When Al2PSb (P3m1, trigonal) is calculated with HSEsol, the theoretical smallest direct gap is 0.949 eV. We ran HSE06@PBE on the (100) facet of Sr4MgZnN4 (Cmmm, orthorhombic) (5.4-Å-thick slab) and found that its theoretical smallest direct gap is 1.151 eV. When a two-dimensional (2D) nanosheet of SnGeSeTe (Pmc21, orthorhombic) (1 layer thick) is calculated with HSE06@PBE, the theoretical smallest direct gap is 1.312 eV. We ran HSE06@PBE on the (100) facet of In2PBr (Pmn21, orthorhombic) (4.1-Å-thick slab) and found that its theoretical smallest direct gap is 1.369 eV. In experiments on CuBr (F-43m), the band gap is 3.07 eV (1.6 K). When zinc-blende copper(I) bromide is calculated with GGA-PBE, the theoretical smallest direct gap is 0.412 eV. We ran PBE+D3 on the (11-20) surface of Ga5P2As2Sb (R3m) (4.1 Å film) and found that its theoretical smallest direct gap is 1.748 eV. We ran GGA-PBE on the (11-20) surface of MgHgSeTe (R3m) (6.7 Å film) and found that its theoretical smallest direct gap is 1.464 eV. We ran HSE06@PBE on the (010) surface of CdHg2Zn3Se6 (Cm) (6.3 Å film) and found that its theoretical smallest direct gap is 2.061 eV. We ran HSE03 on Ge2Si (I-4m2) and found that its theoretical smallest direct gap is 0.976 eV. When the (100) facet of Na3HF2 (C2/m, monoclinic) (5.0-Å-thick slab) is calculated with HSE06@PBE, the theoretical smallest direct gap is 4.420 eV. As measured, MgZnO2 (alloy, P63mc) has a band gap of 4.5 eV (film). When MgZnO2 (P-6m2, hexagonal) is calculated with GLLB-SC, the theoretical smallest direct gap is 3.640 eV. We ran GGA-PBEsol on a (110) film of GaAlN2 (about 10 Å thick ({100} on the underlying cubic axes)) and found that its theoretical smallest direct gap is 1.399 eV. When the (110) surface of Y2Sc2InN5 (I4/mmm) (4.7 Å film) is calculated with GGA-PBE, the theoretical smallest direct gap is 0.361 eV. In experiments on bulk As2Se3 (phase not stated), the smallest direct gap is 2.0 eV (single crystal, 300 K, optical absorption). We ran HSE06+D3(BJ) on a two-dimensional (2D) nanosheet of arsenic triselenide (As2Se3) (R-3m, rhombohedral) (3-layer slab) and found that its theoretical smallest direct gap is 0.748 eV. We ran vdW-DF on the (11-20) facet of ScInO3 (R3c, rhombohedral) (10.8-Å-thick slab) and found that its theoretical smallest direct gap is 2.121 eV. When the (110) facet of cubic strontium fluoride (8.2-Å-thick slab) is calculated with GGA-PBEsol, the theoretical smallest direct gap is 5.686 eV.